Calculated properties

AlB2-type ThAl$_2$; DFT-LDA; volume 22.4 Å³/atom; vs measured: volume 23.13 Å³/atom (diffraction)
Cu$_2$InBS$_4$ in I$\bar{4}$, #82; r2SCAN+rVV10; net moment 0.00 μB/atom
InGe$_6$Te$_8$ in R$\bar{3}$, #148; optB88-vdW; net moment 0.00 μB/atom
Zr$_2$PSe$_2$ in P6$_3$mc, #186; vdW-DF-cx; volume 21.9 Å³/atom